Simulation summary

Compound; Symmetry; System; Method; Remark; Result; experiment
Ge7S3Se4; R3m; ordered R3m structure with 43% unlike-atom pairs; DFT (PBEsol); -; relative energy vs. the R3m ordering with 29% heteroatomic pairs -0.048 meV per atom; -
Ba2ZrSnO6; Fm-3m; -; DFT (PBEsol); -; static k value 28; -
ordered Ge0.4Sn0.6; R-3m; -; r²SCAN+SOC; doubtful; N(E) within ~0.2 eV of EF 0.031 states/eV per atom; -
ordered Ge0.5Si2.5N4; R-3m; -; DFT (PBEsol); doubtful; mh* (harmonic average over directions) 1.034 m_0; -
ordered ZnS0.5Te0.5; P3m1; -; Stillinger-Weber (force field); -; "shear modulus (VRH average) 36.41 GPa; E_Hill 96.84 GPa; elastic constant C11 173.0 GPa; elastic constant C12 87.53 GPa; elastic constant C13 58.35 GPa; elastic constant C33 123.0 GPa"; -
AgGa; Pm-3m; -; PET-MAD-S 1.6 (machine-learned potential); without LO-TO splitting; ω_max(Γ) 115 1/cm; -
ScBa2TaO6; P4/mmm; ordered P4/mmm structure with 67% unlike-atom pairs; DFT (r2SCAN); -; ΔEf -3.5 eV atom⁻¹; -
NbSSe; -; two-dimensional (2D) nanosheet; DFT-LDA; without LO-TO splitting; ω_max(Γ) 375 1/cm; -
Sr2TiNbO6; P4/mmm; +1.5% [100] uniaxial strain; SevenNet-0 (machine-learned potential); -; average volume per atom 13 Å³/atom; -
TaTiO4; Cmmm; +1.5% biaxial strain parallel to (100); DFT (PBE); -; net spin moment 0.1 μB per atom; -
RhNi5Al6; P4/mmm; -; DFT (PBEsol); -; "D_calc 6.446 g/cm³; mean nearest-neighbor separation 2.490 Å; lattice constant a 2.885 Å; lattice constant c 17.28 Å; ⟨d⟩ from the Ni site to its 8 NNs 2.485 Å"; -
Cu3Pb; P-6m2; -; DFT (PBEsol); -; "D_calc 9.665 g/cm³; mean nearest-neighbor separation 2.512 Å; lattice constant a 3.660 Å; lattice constant c 5.892 Å; ⟨d⟩ from the Pb site to its 12 NNs 3.075 Å"; -
PtPdSi2; P2_1/m; -; LAK; doubtful: it includes the strain energy of another functional's geometry; ΔEf -0.5 eV atom⁻¹; -
aragonite-type PbCO3; -; -; GLLB-SC; -; theoretical direct band gap 5.747 eV; band gap 4.4 eV
rock-salt KCl; Fm-3m; -; DFT (PBEsol); without LO-TO splitting; ω_max(Γ) 139 1/cm; highest zone-centre phonon 145.4 cm⁻¹
NaScMn4As4; C2/m; +2% biaxial strain parallel to (010); DFT (PBEsol); -; "N(E) within ~0.2 eV of EF 0.636 states/eV per atom; DOS spin polarization near EF -21.94 %; largest local spin magnetic moment μ_spin 1.957 Bohr magnetons; strain energy per atom 3.674 meV per atom; average in-plane normal stress (+ tensile, − compressive) 1.619 GPa"; -